DFT results

Formula	Symmetry	Case	experimental value	Method	Remark	Result
Ta4Nb3	C2/m	-	-	DFT-PBEsol	-	unit-cell parameter a 8.014 Å; lattice constant b 4.634 Å; c lattice constant 7.149 Å; density ρ 13.54 g/cm³; average distance from each atom to its closest neighbor 2.816 Å; average bond length from Nb to its 8 closest atoms 2.831 Å
Cu2SnS3	Cc	-	-	r2SCAN0	doubtful	calculated largest gap near E_F 1.631 eV; calculated E_LUMO − E_HOMO 1.631 eV
SrRuOsO₆	P312, No. 149	(11-20) facet, 5.3 Å thick	-	DFT-PBEsol	-	specific surface energy 0.85 J m-2
TiS₃	P2₁/m, No. 11	nickel substituting for sulfur (site 2 of 3), 4.17% Ni-doped	undoped TiS3 (P21/m): band gap 1.07 eV (optical absorption)	DFT-HSE06	-	calculated largest gap near E_F 0.860 eV; calculated E_LUMO − E_HOMO 0.860 eV
ThCr2Si2-type SmCo₂Si₂	-	-	-	DFT-PBEsol	-	mean atomic volume 14.7 Å³/atom
Sn2WMo2S10	P1	In substituting for Sn, 1 in 4	-	r2SCAN+rVV10	-	substitution energy E_sub -0.02 eV
Sn2GeS2Se4	C2/m	sheet, 2 layers	-	rVV10	-	calculated smallest valence-to-conduction band gap at the same k-point 0.315 eV
MgPd₂Cu	I4/mmm, No. 139	gold substituting for palladium (site 1 of 2), site fraction 1/16	-	DFT-r2SCAN	-	substitution energy E_sub 0.27 eV
Ca₂Rh₃Pt	R-3m, No. 166	barium substituting for calcium, site fraction 1/8	-	MS0	doubtful: it includes the strain energy of another functional's geometry	substitution energy E_sub 1.22 eV
Ca2MgTl4Al2	C2/m	-	-	WC	-	calculated band gap 0.00 eV
Ca₂RuPt₃Si₄	P-4m2, No. 115	neutral calcium antisite on the silicon site (site 2 of 3), 40 atoms per supercell	-	DFT-HSE06	-	density of states within about 0.4 eV of the Fermi energy 0.285 states/eV per atom
Ti₃Si	Pm-3n, No. 223	hafnium substituting for titanium, site fraction 1/24	-	vdW-DF-C09	-	density of states within about 0.4 eV of the Fermi energy 1.394 states/eV per atom